First-principles data

formula, space group, theory, remark, atomic volume [Å3/atom], experimental value
NbI3Br, C2/m, r2SCAN+rVV10, -, 34.3, -
Nb3V2W3, "Cmmm, orthorhombic", MACE-MPA-0 (machine-learned potential), -, 16.3, -
K2CdGeO4, "I-4, tetragonal", SevenNet-0 (machine-learned potential), doubtful: it relaxed to a cell whose proportions differ from the given one's by over 8%, 17.7, -
praseodymium cuprate, "I4/mmm, tetragonal", MACE-MPA-0 (machine-learned potential), -, 14.2, volume 13.69 Å³/atom (diffraction)
Cs2SrSn2Se4, "C2/m, monoclinic", PBEsol, -, 33.9, -
In2TeS, Pmn21, PBEsol, -, 27.4, -
NbCr2W2, "Cm, monoclinic", PBEsol, -, 14.3, -
NP-LaPdSn, -, r2SCAN, -, 24.6, -
Y3GeC, "Cmcm, orthorhombic", PET-MAD-S 1.6 (machine-learned potential), -, 22.3, -
Ag2Al3, "R-3m, rhombohedral", EAM (force field), doubtful: it relaxed to a cell whose proportions differ from the given one's by over 8%, 16.6, -
ordered Mg0.4Cd0.6O, "Imm2, orthorhombic", r2SCAN, -, 14.4, -
CaZn2GaAl, "I-4m2, tetragonal", PBEsol, -, 18.5, -
B19 TiAu, "Pmma, orthorhombic", r2SCAN, -, 16.9, TiAu (Pm-3m): volume 17.23 Å³/atom (diffraction)
Sr4In2Au6Sn3Ge5, Fmm2, optPBE-vdW, -, 24.6, -
Fe5Ni4Ir2Ga, "P1, triclinic", PET-OMat-S (machine-learned potential), -, 12.2, -
Sr2SiO4, Fddd, r2SCAN+D3(BJ)-ATM, -, 15.0, -
Ta2TiFe3As3, "Amm2, orthorhombic", PET-OMat-S (machine-learned potential), -, 13.9, -
KRb4AuO2Te, "P4/mmm, tetragonal", MACE-MPA-0 (machine-learned potential), -, 33.6, -
Y5Sc3As7P, "R3m, rhombohedral", r2SCAN, -, 23.0, -
ZrZn2Al5, "P-1, triclinic", PET-OMAD-S (machine-learned potential), -, 16.5, -
Zr3AlSe, "Cmcm, orthorhombic", r2SCAN+SOC, -, 21.5, -
RuIrCuAl, "P4mm, tetragonal", r2SCAN, -, 13.1, -
lithium hexafluorostannate, "P321, trigonal", PBEsol, -, 11.5, -
InGeBr3, "R-3, rhombohedral", PBEsol, -, 32.6, -
LiLuS2, R-3m, SOGGA, -, 18.5, -
SrCaAl2O5, "Cm, monoclinic", r2SCAN, -, 11.9, -
Zn5SSe2Te2, "I-4m2, tetragonal", PET-OMAD-S (machine-learned potential), -, 23.8, -
HfTi3Ni4Si4, "P-43m, cubic", PBEsol, -, 14.4, -
GeGaBiS, P3m1, rev-vdW-DF2, -, 26.8, -
In2AlGa5Te4S4, "Cm, monoclinic", HSE06+D3, -, 27.3, -
tellurium trioxide, "C2/m, monoclinic", r2SCAN+D3(BJ), -, 13.6, TeO3 (R-3c): volume 11.35 Å³/atom (diffraction)
ErAu2In, Fm-3m, PBEsol, -, 20.4, volume 20.21 Å³/atom (diffraction)